First-principles data

Within optB88-vdW, the (100) facet of calcium hexafluorotitanate (CaTiF6) (C2/m, #12) (slab thickness = 4.1 Å) is found to have an electron affinity (EA) of 4.5 eV.
A neutral vacancy on the Sb sublattice (next to 4 Al) in GaAl4P2Sb3 (Imm2, #44) (30 atoms per supercell) was studied in r²SCAN, where its mean radial shift ⟨Δr⟩ of the defect's first neighbours (negative if inward) equals -0.197 Å and its largest displacement magnitude among host-lattice atoms equals 0.663 Å.
Within WC, a (001) film of La3Y2Au3 (about 11 Å thick (on the ordered crystal's own axes), with Sc for the outermost Y) is found to have a DOS within ~0.2 eV of EF of 1.668 states/eV per atom.
A (010) film of Sc3In2Se6 (about 12 Å thick (on the ordered crystal's own axes)) was studied in vdW-DF3-opt2, where its DOS within ~0.2 eV of EF equals 0.321 states/eV per atom.
Within PBEsol, substitutional Mn on the Ge site in Fe13Ge3 (Pm-3m, #221) (substitution level 1/6) is found to have a DOS within ~0.4 eV of EF of 0.993 states/eV per atom, a spin polarisation in the vicinity of the Fermi level of 8.61 %, a total spin moment ms of the cell of 51.13 μB and a largest local spin magnetic moment μ_spin of 2.480 μB.
Substitutional Si on the Ge site (site 1 of 3) in La2Ni3PtGe4 (C222, #21) (substitution level 1/12) was studied in r²SCAN, where its cell parameter a equals 5.945 Å, its unit-cell parameter b equals 5.957 Å, its lattice parameter c equals 9.886 Å, its avg. dopant–NN distance (4 neighbors) equals 2.355 Å and its change in average atomic volume equals -0.513 %.
Sc3Pd2Cu (P4/mmm, #123) was studied in TM, where its DOS within ~0.2 eV of EF equals 0.669 states/eV per atom.
Ba2SrMg3O6 (C2, #5) was studied in LAK, where its excess enthalpy over a mechanical mixture of P3121 BaMgO2 and P3121 SrMgO2 equals 4.043 meV per atom.
Substitutional Fe on the Al site in paraelectric barium aluminate (8.33% Fe doping) was studied in HSE06, where its calculated largest energy gap near the Fermi level equals 4.886 eV, its calculated occupied-unoccupied gap equals 4.886 eV, its total spin moment ms of the cell equals 5 μB and its largest local spin magnetic moment μ_spin equals 4.095 μB. In experiments on BaAl2O4 (P63), the optical gap is 6.5 eV (roughly, at 10 K, by ultraviolet excitation spectroscopy, on a powder).
Al4P3As (P3m1, #156) was studied in GW (G0W0 from PBEsol), where its calculated band gap equals 2.2 eV.
Within r²SCAN, the (110) facet of TiAgAl2 (P4mm, #99) (slab thickness = 10.5 Å) is found to have a DOS within ~0.2 eV of EF of 0.565 states/eV per atom.
Substitutional Rb on the Ba site (site 2 of 3) in Ba5Hf4S13 (I4/mmm, #139) (substitution level 1/10) was studied in r2SCAN+rVV10 (remark: doubtful: the moment doesn't fit the electron count, so bands are partly filled on this k-mesh), where its total spin moment ms of the cell equals 0.555 μB and its largest local spin magnetic moment μ_spin equals 0.057 μB.
A (100) thin film of Y2Ge3N4O3 (approximately 8 Å thick, indexed in the ordered unit cell, with P on the outermost N sites) was studied in HSE03, where its ionisation energy equals 5.7 eV.
Ru substituting for Zr (12-fold site) in Zr5Te4 (I4/m) (1 in 15) was studied in r2SCAN+rVV10, where its DOS within ~0.4 eV of EF equals 0.597 states/eV per atom.
Within HSEsol, Ti3InS6 (P-3m1, #164) is found to have a DOS within ~0.4 eV of EF of 0.286 states/eV per atom.
A neutral vacancy on the Pt sublattice (next to 2 Au, 8 Pt and 2 Sn) in Pt6AuSn (P4/mmm, #123) (32 atoms per supercell) was studied in HSE06, where its DOS within ~0.4 eV of EF equals 0.636 states/eV per atom.
Within HSE06, Al substituting for Pb in La3PbC (R-3m) (1 in 7) is found to have a DOS within ~0.4 eV of EF of 0.393 states/eV per atom.
A neutral F interstitial in RbZn4As3 (P4/mmm) (32-atom cell) was studied in r²SCAN, where its largest displacement magnitude among host-lattice atoms equals 0.578 Å.
Within HSE06, the neutral Pd self-interstitial in Y3Pd2 (R-3, #148) (Y-rich limit, 30-atom supercell) (remark: doubtful: it includes the strain energy of another functional's geometry) is found to have an E_form of 0.7 eV.
Substitutional Ag on the Rh site in Rh3Pt (Pm-3m, #221) (substitution level 1/24) was studied in r²SCAN, where its cell parameter a equals 3.844 Å, its avg. dopant–NN distance (12 neighbors) equals 2.757 Å and its change in average atomic volume equals 0.704 %.
Within PBEsol, the (010) facet of Fe4Pd3Ni (C2/m, #12) (slab thickness = 5.4 Å) is found to have a net magnetization of 1.7 μB/atom.
Substitutional Cl on the Se site (site 1 of 2) in Sc5SbSe4 (C2/m, #12) (substitution level 1/12) was studied in OFR2 (remark: doubtful: it includes the strain energy of another functional's geometry), where its energy of substitution equals 0.9 eV.
Within r²SCAN, potassium tribromide (KBr3) (R-3m, #166) is found to have a cell parameter a of 5.285 Å and a lattice parameter c of 23.36 Å.
Within rVV10, TaMo2S6 (Cm, #8) is found to have a bulk modulus B of 57 GPa.